First-principles data

Calculations on WSSe in P-3m1 (+4.5% shear strain between [1-100] and [11-20]) with PBE+D3(BJ) (remark: without LO-TO splitting) yield a highest Γ-point phonon frequency of 421 cm⁻¹. Experiment gives WSSe (Janus 2H-type monolayer, P3m1) a highest zone-centre phonon of 420 cm⁻¹ (monolayer, 298 K, Raman). Calculations on ordered In$_{0.5}$Al$_{0.5}$P in No. 187 with DFT-PBEsol (remark: doubtful) yield an electronic density of states near the Fermi level (within about 0.2 eV) of 0.256 states/eV per atom. Calculations on PtNi7Ge7Si in Cm with DFT-r2SCAN yield an E$_{form}$ of -0.3 eV/atom. Calculations on Cu$_{6}$TeSe$_{5}$ in No. 156 (ε$_{biax}$ = +2% in the (0001) plane) with PET-MAD-S 1.6 (machine-learned potential) yield an E$_{strain}$ of 5.912 meV/atom and a ⟨σ$_{∥}$⟩ (tension positive) of 2.610 GPa.